Calculated properties

| compound | space group | case | method | calculated smallest direct gap [eV] | observed |
|---|---|---|---|---|---|
| orthorhombic MgSiN2 | Pna21 | +6.75% shear strain between [010] and [001] | HSE06+D3(BJ) | 6.013 | MgSiN2 (Pna21): smallest direct gap = 6.35 eV (film, optical transmittance) |
| ZnCa3O4 | Imm2 | - | LDA | 2.284 | - |
| ordered Sn0.25Si0.25Ge0.5O2 | P2/m | - | GGA-PBE | 1.441 | - |
| PbGe2C3 | P3m1 | same cell size and shape as PbSi2C3 | WC | 1.047 | - |
| FeOCl-type titanium nitride bromide | - | under uniaxial strain of -1.5% in the [001] direction | HSE06 | 1.586 | - |
| Cu2InGaO4 | P-3m1 | +0.5% uniaxial strain along [0001] | LDA | 0.968 | - |
| hafnium(IV) oxide | P3121 | - | rSCAN | 5.056 | HfO2 (phase not stated): smallest direct gap = 5.9 eV |
| mercury diiodide | - | two-dimensional crystal, same cell size and shape as CdI2 | HSE06 | 2.400 | - |
| BaSrZr2O6 | P4/mmm | - | HSE06@PBE | 5.172 | - |
| lanthanum aluminium oxide | Cmcm | - | HSE06@PBE | 6.137 | LaAlO3 (R-3c): band gap = 5.6 eV (single crystal, optical measurement) |
| Ti2ZrPb3O9 | Cmmm | - | HSEsol | 3.268 | - |
| AlIn2ScO6 | R3 | - | r²SCAN | 3.657 | - |